Calculated properties

With PET-OMat-S+D3(BJ) (machine-learned potential), we obtain for trigonal Al2GaIn3P6 (#156) a G_Hill of 37.34 GPa, a Young's modulus (Voigt–Reuss–Hill average) of 95.81 GPa, an elastic modulus C11 of 128.7 GPa, an elastic modulus C12 of 47.84 GPa, an elastic modulus C13 of 40.24 GPa and an elastic modulus C33 of 148.4 GPa.
With PET-OMAD-S (machine-learned potential), we obtain for trigonal ordered InP0.5Sb0.5 (#156) a G_Hill of 22.04 GPa, a Young's modulus (Voigt–Reuss–Hill average) of 57.66 GPa, an elastic modulus C11 of 77.81 GPa, an elastic modulus C12 of 37.92 GPa, an elastic modulus C13 of 29.34 GPa and an elastic modulus C33 of 103.7 GPa.
Calculations on rhombohedral Bi2LaO6Sc (#146) with PET-OMat-S (machine-learned potential) yield a G_Hill of 23.01 GPa, a Young's modulus (Voigt–Reuss–Hill average) of 62.83 GPa, an elastic modulus C11 of 127.7 GPa, an elastic modulus C12 of 92.22 GPa, an elastic modulus C13 of 43.15 GPa and an elastic modulus C33 of 106.2 GPa.
With PET-MAD-S 1.6 (machine-learned potential), we obtain for tetragonal ordered Hf0.5Zr0.5SiS4 (#89) a G_Hill of 49.02 GPa, a Young's modulus (Voigt–Reuss–Hill average) of 127.5 GPa, an elastic modulus C11 of 163.3 GPa, an elastic modulus C12 of 90.90 GPa, an elastic modulus C13 of 61.93 GPa and an elastic modulus C33 of 199.6 GPa.
Calculations on tetragonal Mn2PdRh (#123) with PET-OMat-S (machine-learned potential) (remark: not the ground state) yield a G_Hill of 65.79 GPa, a Young's modulus (Voigt–Reuss–Hill average) of 168.3 GPa, an elastic modulus C11 of 182.2 GPa, an elastic modulus C12 of 104.3 GPa, an elastic modulus C13 of 93.87 GPa and an elastic modulus C33 of 193.1 GPa.
Calculations on cubic InLi2Tm (#225) with MACE-MPA-0 (machine-learned potential) yield a G_Hill of 30.97 GPa, a Young's modulus (Voigt–Reuss–Hill average) of 77.35 GPa, an elastic modulus C11 of 72.71 GPa, an elastic modulus C12 of 40.65 GPa, an elastic modulus C44 of 48.03 GPa and a νH of 0.249.
With DFT-PBEsol, we obtain for zinc-blende copper(I) bromide a G_Hill of 12.63 GPa, a Young's modulus (Voigt–Reuss–Hill average) of 35.17 GPa, an elastic modulus C44 of 18.98 GPa, a transverse acoustic velocity vT in polycrystalline form of 1.521 km s⁻¹ and a Debye characteristic temperature from elastic data of 183.3 K. When CuBr (F-43m) is measured, the C44 is 14.7 GPa and the Debye temperature is 207 K (300 K).
With PET-OMAD-S (machine-learned potential), we obtain for tetragonal HgSeSnTe (#123) a G_Hill of 20.13 GPa, a Young's modulus (Voigt–Reuss–Hill average) of 53.61 GPa, an elastic modulus C11 of 68.91 GPa, an elastic modulus C12 of 47.19 GPa, an elastic modulus C13 of 30.35 GPa and an elastic modulus C33 of 133.8 GPa.
Calculations on monoclinic ordered PdGe0.25Si0.75 (#6) with SevenNet-0 (machine-learned potential) (remark: doubtful: it relaxed to a cell whose proportions differ from the given one's by over 8%) yield a G_Hill of 26.90 GPa and a Young's modulus (Voigt–Reuss–Hill average) of 75.53 GPa.
Calculations on ScPO4 (I-4) with DFT-PBEsol yield a G_Hill of 13.81 GPa, a Young's modulus (Voigt–Reuss–Hill average) of 36.55 GPa, an elastic modulus C44 of 14.97 GPa, a transverse acoustic velocity vT in polycrystalline form of 2.780 km s⁻¹ and a Debye characteristic temperature from elastic data of 332.6 K.
Calculations on GaAlPSb (Pmm2) with DFT (LDA) yield a G_Hill of 38.85 GPa and a Young's modulus (Voigt–Reuss–Hill average) of 98.58 GPa.
With SevenNet-l3i5 (machine-learned potential), we obtain for tetragonal AlCoCuNi (#119) a G_Hill of 63.54 GPa, a Young's modulus (Voigt–Reuss–Hill average) of 172.0 GPa, an elastic modulus C11 of 241.4 GPa, an elastic modulus C12 of 182.7 GPa, an elastic modulus C13 of 173.5 GPa and an elastic modulus C33 of 224.1 GPa.
With CHGNet 0.3.0 (machine-learned potential), we obtain for fcc actinium a G_Hill of 4.27 GPa, a Young's modulus (Voigt–Reuss–Hill average) of 12.12 GPa, an elastic modulus C11 of 26.58 GPa, an elastic modulus C12 of 23.53 GPa, an elastic modulus C44 of 8.26 GPa and a νH of 0.418.
With MACE-MPA-0 (machine-learned potential), we obtain for monoclinic AgAu5Sn2 (#6) (remark: doubtful: it relaxed to a cell whose proportions differ from the given one's by over 8%) a G_Hill of 5.99 GPa, a Young's modulus (Voigt–Reuss–Hill average) of 17.26 GPa, a νH of 0.441, a longitudinal acoustic velocity (polycrystalline average) of 2.014 km s⁻¹, a transverse acoustic velocity vT in polycrystalline form of 0.655 km s⁻¹ and a Debye characteristic temperature from elastic data of 82.09 K.
With MACE-MPA-0 (machine-learned potential), we obtain for tetragonal Li6O5Pb (#107) a G_Hill of 43.08 GPa, a Young's modulus (Voigt–Reuss–Hill average) of 110.4 GPa, an elastic modulus C11 of 139.5 GPa, an elastic modulus C12 of 67.39 GPa, an elastic modulus C13 of 43.02 GPa and an elastic modulus C33 of 172.7 GPa.
With PET-OMat-S (machine-learned potential), we obtain for PtPdSi2 (P21/m) a G_Hill of 64.69 GPa and a Young's modulus (Voigt–Reuss–Hill average) of 170.6 GPa.
With rigid-ion Morse (force field), we obtain for cubic barium titanate (#221) (P = 3 GPa) a G_Hill of 93.33 GPa, a Young's modulus (Voigt–Reuss–Hill average) of 238.1 GPa, an elastic modulus C11 of 248.6 GPa, an elastic modulus C12 of 141.0 GPa and an elastic modulus C44 of 134.9 GPa. Measurements on BaTiO3 (cubic, Pm-3m) at ambient pressure find a Young's modulus of 120 GPa (ceramic, above Tc), a C11 of 214 GPa, a C12 of 140 GPa and a C44 of 108 GPa (single crystal, paraelectric phase). Measurements on BaTiO3 (tetragonal, P4mm) at ambient pressure find a shear modulus of 67 GPa (polycrystal, 293 K).
Calculations on Mg4PbSiO8 (F-43m) with optB88-vdW yield a G_Hill of 66.93 GPa, a Young's modulus (Voigt–Reuss–Hill average) of 172.1 GPa, an elastic modulus C11 of 201.0 GPa, an elastic modulus C12 of 100.4 GPa and an elastic modulus C44 of 81.04 GPa.
With PET-OMat-S (machine-learned potential), we obtain for Li2ScTiRh4 (R-3m) a G_Hill of 52.26 GPa, a Young's modulus (Voigt–Reuss–Hill average) of 138.6 GPa, an elastic modulus C11 of 202.4 GPa, an elastic modulus C12 of 97.94 GPa, an elastic modulus C13 of 96.26 GPa and an elastic modulus C33 of 205.7 GPa.
Calculations on Ag (silver) with EAM (force field) yield a G_Hill of 29.87 GPa, a Young's modulus (Voigt–Reuss–Hill average) of 81.79 GPa, an elastic modulus C11 of 124.8 GPa, an elastic modulus C12 of 93.83 GPa and an elastic modulus C44 of 46.29 GPa. As measured, Ag (Fm-3m) has a shear modulus of 28 GPa (fcc), a Young's modulus of 82.7 GPa (293 K, isotropic aggregate), a C11 of 124 GPa (single crystal, 300 K), a C12 of 93.4 GPa (A1, single crystal, 298 K, adiabatic) and a C44 of 46.1 GPa (single crystal).
Calculations on trigonal ordered Cd0.5Zn0.5Se0.5Te0.25S0.25 (#156) with Stillinger-Weber (force field) yield a G_Hill of 31.95 GPa, a Young's modulus (Voigt–Reuss–Hill average) of 82.67 GPa, an elastic modulus C11 of 114.8 GPa, an elastic modulus C12 of 48.57 GPa, an elastic modulus C13 of 40.90 GPa and an elastic modulus C33 of 111.9 GPa.
With MACE-MPA-0 (machine-learned potential), we obtain for tetragonal Fe3La4MnSi4 (#115) a G_Hill of 27.64 GPa, a Young's modulus (Voigt–Reuss–Hill average) of 69.87 GPa, an elastic modulus C11 of 129.7 GPa, an elastic modulus C12 of 31.57 GPa, an elastic modulus C13 of 31.39 GPa and an elastic modulus C33 of 47.56 GPa.
With SevenNet-0 (machine-learned potential), we obtain for orthorhombic CoFeGa2 (#26) a G_Hill of 29.79 GPa, a Young's modulus (Voigt–Reuss–Hill average) of 81.60 GPa, a νH of 0.370, a longitudinal acoustic velocity (polycrystalline average) of 4.157 km s⁻¹, a transverse acoustic velocity vT in polycrystalline form of 1.890 km s⁻¹ and a Debye characteristic temperature from elastic data of 272.2 K.
With EAM (force field), we obtain for orthorhombic CoFe7 (#65) a G_Hill of 78.00 GPa, a Young's modulus (Voigt–Reuss–Hill average) of 203.8 GPa, a νH of 0.306, a longitudinal acoustic velocity (polycrystalline average) of 5.901 km s⁻¹, a transverse acoustic velocity vT in polycrystalline form of 3.119 km s⁻¹ and a Debye characteristic temperature from elastic data of 457.9 K.
Calculations on tetragonal CoNiRu (#107) with PET-OMat-S (machine-learned potential) yield a G_Hill of 111.5 GPa, a Young's modulus (Voigt–Reuss–Hill average) of 279.2 GPa, an elastic modulus C11 of 356.4 GPa, an elastic modulus C12 of 74.45 GPa, an elastic modulus C13 of 144.8 GPa and an elastic modulus C33 of 249.7 GPa.
With PBE+D3(BJ), we obtain for trigonal SSeZr (#156) a G_Hill of 26.71 GPa, a Young's modulus (Voigt–Reuss–Hill average) of 64.82 GPa, an elastic modulus C11 of 123.3 GPa, an elastic modulus C12 of 25.17 GPa and an elastic modulus C13 of 9.30 GPa.
With MACE-MPA-0 (machine-learned potential), we obtain for SrAl2HfO6 (P4/mmm) a G_Hill of 107.4 GPa, a Young's modulus (Voigt–Reuss–Hill average) of 269.6 GPa, an elastic modulus C11 of 298.9 GPa, an elastic modulus C12 of 146.0 GPa, an elastic modulus C13 of 104.0 GPa and an elastic modulus C33 of 349.9 GPa.
With MACE-MPA-0 (machine-learned potential), we obtain for orthorhombic Ir3O8Rh (#65) a G_Hill of 76.97 GPa and a Young's modulus (Voigt–Reuss–Hill average) of 208.6 GPa.
Calculations on rhombohedral Li2NbO6Sb (#148) with SevenNet-l3i5 (machine-learned potential) yield a G_Hill of 87.09 GPa, a Young's modulus (Voigt–Reuss–Hill average) of 217.2 GPa, an elastic modulus C11 of 255.4 GPa, an elastic modulus C12 of 66.81 GPa, an elastic modulus C13 of 101.7 GPa and an elastic modulus C33 of 235.9 GPa.
With CHGNet 0.3.0 (machine-learned potential), we obtain for rhombohedral Fe2O6PbTi (#146) a G_Hill of 38.29 GPa, a Young's modulus (Voigt–Reuss–Hill average) of 104.9 GPa, an elastic modulus C11 of 219.3 GPa, an elastic modulus C12 of 130.5 GPa, an elastic modulus C13 of 90.31 GPa and an elastic modulus C33 of 173.6 GPa.
Calculations on tetragonal ordered Ge0.75Si0.25 (#115) with DFT-PBEsol yield a G_Hill of 52.80 GPa, a Young's modulus (Voigt–Reuss–Hill average) of 128.0 GPa, an elastic modulus C11 of 151.7 GPa, an elastic modulus C12 of 23.14 GPa and an elastic modulus C13 of 47.91 GPa.
Calculations on hexagonal Mo2N3W (#194) with PET-MAD-S 1.6 (machine-learned potential) yield a G_Hill of 175.7 GPa, a Young's modulus (Voigt–Reuss–Hill average) of 443.1 GPa and an energy relative to the ordered P-3m1 structure of -0.593 meV atom⁻¹.